First-principles data

Calculations on CaLiP (calcium lithium phosphide) in P6₃/mmc, no. 194 with HSE06 yield a calculated direct band gap of 2.340 eV.
Calculations on BaTi₂O₅ (barium titanium oxide) in C2/m, no. 12 (at p = 4 GPa) with r²SCAN yield a calculated direct band gap of 2.829 eV.
With HSE06, we obtain for B₇NP₆ in I4̄m2, no. 119 ((001) biaxial strain, ε∥ = +3%, ε⊥ = 0) a calculated direct band gap of 1.420 eV.
With HSE06, we obtain for AgAsCaS₄ in I4̄, no. 82 a calculated direct band gap of 3.040 eV.
Calculations on MoSe₂ (molybdenum selenide) in P6̄m2, no. 187 (at p = 2 GPa) with r2SCAN+rVV10 yield a calculated direct band gap of 1.546 eV. Experiment gives MoSe2 (P63/mmc) at ambient pressure a smallest direct gap of 1.47 eV (single crystal, optical absorption).
Calculations on Ca₂Sb₂SeSr₂ in I4/mmm, no. 139 with TPSSh yield a calculated direct band gap of 1.587 eV.
Calculations on Cs2PbZn2S4 in C2/m with B3LYP yield a calculated direct band gap of 3.031 eV.
With HSE12, we obtain for Cd₃I₃Sb in Pm, no. 6 a calculated direct band gap of 1.766 eV.